Ca3Co2O6 (R-3c) by HISS → calculated widest gap near the Fermi level 3.225 eV, calculated gap between filled and empty levels 3.225 eV, largest spin moment on one atom 3.164 μB [lab value: ordered moment = 5.3 μB (for Co, CoII site, long-period incommensurate structure, moments along c, neutron diffraction); Ca3Co2O6 (R-3c): band gap = 1.35 eV (film, UV-visible absorption)]
MgPd4Pt (100) (Cmmm), 5.9 Å film by EAM (force field) → surface energy 1.36 J/m²
Al2InP3 (R3), Pb on the Al site (Pb_Al) (site 1 of 2), 1 in 16 by HSE06 → lattice constant a 6.887 Å, lattice constant c 19.71 Å, mean distance from the doped site to its 4 nearest neighbours 2.658 Å, change in volume per atom 1.788 %
Al6IrNi4Pt (P1), Ge on the Al site (Ge_Al) (site 4 of 6), 1 in 18 by PBEsol → substitution energy 1.39 eV